Simulation summary

r2SCAN+rVV10 gives calcium iodide (space group P-3m1, trigonal) a highest zone-centre vibrational wavenumber excluding the longitudinal-optical (LO) shift of 208 1/cm, a scattering efficiency S of the strongest band at Raman shifts from 120 to 400 cm⁻¹ of 0.0 10⁻⁹ per cm and steradian and a total Raman efficiency S_tot in the 120–400 cm⁻¹ window without LO lines of 0.0 10⁻⁹ per cm and steradian.
r2SCAN+D4 gives NbMoSe (space group P4/nmm) a heat of formation of -0.47 eV/atom.
r2SCAN+rVV10, from the optical spectrum gives LiCa2CuBi4 (space group P-4m2, tetragonal) a plasma frequency ωp of the free electrons of 4.71 eV.
r2SCAN, from the elastic constants gives AlB2-type ZrB2 (space group P6/mmm) a longitudinal elastic wave velocity of the polycrystalline aggregate of 9.60 km s⁻¹, a vt (polycrystal) of 6.25 km s⁻¹ and a ΘD (elastic) of 936 K. Experimentally, it has a Debye temperature of 910 K.
r2SCAN+D4 gives LiAl(CN2)2 (space group Pnnm, orthorhombic) a heat of formation of -0.68 eV/atom.
r2SCAN, from the optical spectrum gives CsKAu (space group Pnma) a plasma frequency ωp of the free electrons of 2.02 eV.
isotropic Eliashberg theory in PBEsol gives RaPd2P2 (space group P4/mmm, tetragonal) an isotropic Migdal–Eliashberg critical temperature of 0.0 K.
r²SCAN predicts that Zr6PbBi (space group Pm-3, cubic) has a V/N of 23.0 A^3/atom.